1. ZrHgAg₂STe₃ (space group Cm): r²SCAN volume 31 Å³ per atom
2. AgFr₂AsCl₆ (space group Fm-3m), (001) biaxial strain, ε = +2.4%: GGA-PBEsol lowest optical phonon at the zone centre (negative if imaginary) 36.29 cm⁻¹, mean electronic relative permittivity 5.196, long-wavelength refractive index (mean over directions) 2.280, birefringence (extraordinary less ordinary index) 0.102
3. PdIrGe₄ (space group P4/mmm), same cell size and shape as IrNiGe₄: GGA-PBEsol lowest optical phonon at the zone centre (negative if imaginary) 91.46 cm⁻¹
4. Cu2SnTe3 (space group Imm2), +1.6% biaxial strain in the (001) plane: HSE12s energy relative to the unstrained cell 2.766 meV/atom, mean in-plane stress, positive in tension 0.936 GPa
5. Sn₂Rh (space group I4/mcm), same cell size and shape as CoSn₂: r²SCAN resistivity at 300 K 10 μΩ cm
6. Zn5S4Te (space group P3m1), -2% uniaxial strain along [1-100]: r²SCAN (remark: without LO-TO splitting) highest zone-center phonon frequency 342 cm⁻¹
7. MnCo2Sn4 (space group R-3m): r²SCAN lowest optical phonon at the zone centre (negative if imaginary) 100.7 cm⁻¹
8. In3Ga3AlSb7 (space group R3m): GGA-PBEsol formation energy -0.1 eV per atom
9. AuGaTe2 (space group P1), +0.5% biaxial strain in the (001) plane: r²SCAN+D3(BJ) lowest optical phonon at the zone centre (negative if imaginary) 27.51 cm⁻¹
10. LaRu2B2 (space group I4/mmm): PET-OMAD-S (machine-learned potential) (remark: doubtful: the cell is unstable against strain in DFT) elastic constant C44 22.56 GPa, Poisson's ratio (Hill average) 0.316
11. ZnNaKTe₂ (space group I-4m2): WC elastic Debye temperature 133.5 K
12. TiW3 (space group P2/m): EAM (force field) volume 16 Å³ per atom
13. Ba2InO3F (space group P4/nmm): GW (G0W0 from HSE06) theoretical band gap 4.2 eV [experiment: band gap 4.28 eV (powder, diffuse reflectance)]
14. AlCr₃ (space group Pm-3n): HSE (remark: without LO-TO splitting) highest zone-center phonon frequency 438 cm⁻¹
15. Al₂BP₂As (space group P3m1), (10-10) biaxial strain, ε = -0.5%: PET-MAD-S 1.6+D3(BJ) (machine-learned potential) energy relative to the unstrained cell 0.655 meV/atom, mean in-plane stress, positive in tension -1.134 GPa
16. TiSi₄C₅ (space group I-4): GGA-PBEsol (remark: doubtful) hole mass (harmonic mean over directions) 1.191 m_e
17. GaIrTiSc (space group P4mm): PBEsol+DMFT theoretical band gap 0.0 eV
18. Co₄Y₂SiGeAs₂ (space group Amm2): r²SCAN density 7.166 g/cm³, mean distance to the nearest neighbour 2.432 Å, lattice constant a 5.637 Å, lattice constant b 5.646 Å, lattice constant c 9.670 Å, mean distance from Si to its 5 nearest neighbours 2.299 Å
19. Be₂Ca₃BaN₄ (space group Amm2): PET-OMAD-S (machine-learned potential) volume 16 Å³ per atom
20. silver aluminum sulfide (space group P3m1), -2.4% equibiaxial strain in (11-20), other strain components zero: WC energy relative to the unstrained cell 15.85 meV/atom, mean in-plane stress, positive in tension -6.189 GPa
21. Hf₃B₄ (space group Immm): HSE lowest optical phonon at the zone centre (negative if imaginary) 151.4 cm⁻¹
22. Nb₂TiB₄ (space group Immm): GGA-PBEsol bulk modulus 274 GPa
23. TiZrS2Se2 (space group P-3m1), at 6 GPa: r²SCAN+D3(BJ)+SOC volume 20 Å³ per atom
24. Sr₆Sb₂AsBr₃ (space group C2/m): PET-OMat-S+D3(BJ) (machine-learned potential) formation energy -1.6 eV per atom